Computed values

[HSE06] cubic TiMo2Al (F-43m, no. 216) (remark: doubtful: it includes the strain energy of another functional's geometry): E_form = -0.2 eV per atom
[SOGGA] tetragonal ZrTa2Si2(100) surface (P4/mbm, no. 127), 10.3 Å film (remark: doubtful: it includes the strain energy of another functional's geometry): E_surf = 2.9 J/m^2
[MACE-MPA-0+D3(BJ) (machine-learned potential)] trigonal SbSeBr (P3m1, no. 156): elastic tensor component C44 = 8.79 GPa, νH = 0.279
[HSE06+D3(BJ)] triclinic ordered PtSe1.4Te0.6 (P1, no. 1), Br-on-Te substitution (Br_{Te}) (site 3 of 3), 1 in 6 (remark: doubtful: it includes the strain energy of another functional's geometry): substitution energy = 0.9 eV
[vdW-DF-cx] monoclinic InGa2Te3 (C2/m, no. 12), two-dimensional crystal, 1 layer: calculated minimum vertical band gap = 1.491 eV
[r²SCAN+D3(BJ)] Bi7SbO4S8 (I4mm): mh* (harmonic average over directions) = 0.417 mₑ, median energy of optical transitions = 3.295 eV, E_mix (ref. Bi2OS2 and Sb2OS2, both P4/nmm) = 0.248 meV atom⁻¹
[MS-PBEl] Pb4AsI5 (P-1), neutral Pb vacancy (next to 1 As and 5 I), 30-atom cell, from the pure elements (remark: doubtful: it includes the strain energy of another functional's geometry): ΔEf = 1.8 eV
[AM05] cubic Pd4Mg3Al (Im-3m, no. 229): density of states within about 0.4 eV of the Fermi energy = 0.392 states/eV per atom
[r2SCAN] cubic Ag3AsO4 (P-43n, no. 218), Cd-on-Ag substitution (Cd_{Ag}), 1 in 12: average distance from the impurity site to the 4 nearest atoms = 2.227 angstrom, lattice volume change on a per-atom basis = 0.690 %
[HSE06] monoclinic ordered Sr0.2Ca0.8S(100) surface (C2/m, no. 12), 11.6 Å film: calculated minimum vertical band gap = 2.241 eV
[PBEsol] tetragonal BaYBi(100) surface (I4/mmm, no. 139), 9.8 Å film: E_surf = 0.7 J/m^2
[BEEF-vdW] Ba2ScIrO6 (Fm-3m): density of states within about 0.4 eV of the Fermi energy = 0.368 states/eV per atom, spin polarization ratio near the Fermi energy = -43.21 %, largest local spin magnetic moment μ_spin = 1.082 μB
[r2SCAN] tetragonal WNi14Ga (P4/mmm, no. 123), neutral Ni vacancy defect (v_{Ni}) (site 3 of 5), 32-atom cell: average displacement of first-nearest-neighbor atoms away from the defect site = -0.018 angstrom, maximum atomic displacement in the host lattice = 0.028 angstrom
[r2SCAN] orthorhombic BaZnO2(100) surface (Pnma, no. 62), 11.9 Å film: ionization energy = 3.1 eV
[r2SCAN] orthorhombic Ga3AlNAs3 (Pmm2, no. 25): cell parameter a = 3.759 angstrom, lattice constant b = 7.686 angstrom, lattice parameter c = 5.291 angstrom, D_calc = 5.160 g/cm3, mean nearest-neighbor separation = 2.214 angstrom, avg. distance from N to its 4 NNs = 2.049 angstrom
[LDA] tetragonal Ag2Cu5 (I4/mmm, no. 139) (remark: doubtful: it includes the strain energy of another functional's geometry): E_form = 0.1 eV per atom
[r2SCAN] tetragonal Rb2VCl5Br (I4mm, no. 107), In-on-vanadium substitution (In_{V}), 1 in 4 (remark: doubtful: the run may have ended in a false, metastable or unconverged electronic or spin state): density of states within about 0.4 eV of the Fermi energy = 0.241 states/eV per atom, spin polarization ratio near the Fermi energy = 77.04 %, largest local spin magnetic moment μ_spin = 0.815 μB
[r2SCAN] cubic MgScAu2 (Fm-3m, no. 225): cell parameter a = 6.648 angstrom, D_calc = 10.47 g/cm3, mean nearest-neighbor separation = 2.878 angstrom, shortest interatomic contact = 2.878 angstrom
[HSE06] trigonal Hf2S(11-20) surface (P-3m1, no. 164), 10.3 Å film: calculated Eg = 0.0 eV
[LDA] CdHg3S2Te2 (Amm2) (remark: doubtful: it includes the strain energy of another functional's geometry): E_form = -0.2 eV per atom
[OFR2] tetragonal SrAg2GaGe(100) surface (I4mm, no. 107), 9.0 Å film: work function φ = 3.5 eV
[r2SCAN] monoclinic ordered Cd0.2Hg0.8S0.5Se0.5 (Cm, no. 8), Sb-on-Se substitution (Sb_{Se}) (site 2 of 5), 10% Sb: cell parameter a = 31.03 angstrom, lattice constant b = 4.262 angstrom, lattice parameter c = 8.499 angstrom, average distance from the impurity site to the 4 nearest atoms = 2.743 angstrom, lattice volume change on a per-atom basis = 0.764 %
[r2SCAN] fcc Au (remark: doubtful): shear modulus (VRH average) = 18.27 GPa, Young's modulus (Voigt–Reuss–Hill average) = 52.72 GPa, elastic tensor component C11 = 168.1 GPa, elastic tensor component C12 = 146.5 GPa, νH = 0.443, speed of sound (longitudinal, polycrystalline) = 3.094 km/s [experiment: shear modulus 28 GPa (fcc, polycrystal), Young's modulus 80 GPa (fcc, 293 K), C11 186 GPa (single crystal, 298 K, adiabatic), C12 157 GPa (fcc), Poisson's ratio 0.44 (polycrystal, 295 K), longitudinal speed of sound 3240 m/s (293 K, hard drawn)]
[PBEsol+DMFT] hexagonal PtNi2Cu3(11-20) surface (P-6m2, no. 187), 3.9 Å film: largest long-lived d-shell local moment in the paramagnetic state = 0.696 μB, largest instantaneous d-shell magnetic moment = 1.020 μB, quasiparticle mass renormalisation = 2.265
[revTPSS] Mo2CuAl3 (P63/mmc) (remark: doubtful: it includes the strain energy of another functional's geometry): E_form = -0.2 eV per atom
[r2SCAN] Mg3PtPd, (001) slab, about 9 Å thick ({110} on the underlying tetragonal axes), with Li for the outermost Mg: density of states within about 0.2 eV of the Fermi energy = 0.337 states/eV per atom
[mBEEF] MnFe2PdNi2, (110) film, about 7 Å thick: net spin moment = 2.0 Bohr magnetons per atom
[PET-OMat-S (machine-learned potential)] trigonal ScCuGe (P31m, no. 157), Al-on-Ge substitution (Al_{Ge}) (next to 3 Cu and 6 Sc), 1 in 9: substitution energy = 1.2 eV
[DD-RSH-CAM] In2Si2O7 (Fd-3m): calculated largest gap near EF = 5.257 eV, calculated energy separation between the highest filled and lowest empty states = 5.257 eV
[HSE06] hexagonal HfNb2WN4 (P-6m2, no. 187) (remark: doubtful: it includes the strain energy of another functional's geometry): E_form = -1.0 eV per atom
[PBEsol] wurtzite CuH(11-20) surface, 4.2 Å film: film thickness (nucleus to nucleus) = 3.310 angstrom, shortest interatomic contact = 1.678 angstrom
[N12] Y2RuNi (P4/mmm), Lu substituting for Y, 1 in 16: substitution energy = -0.2 eV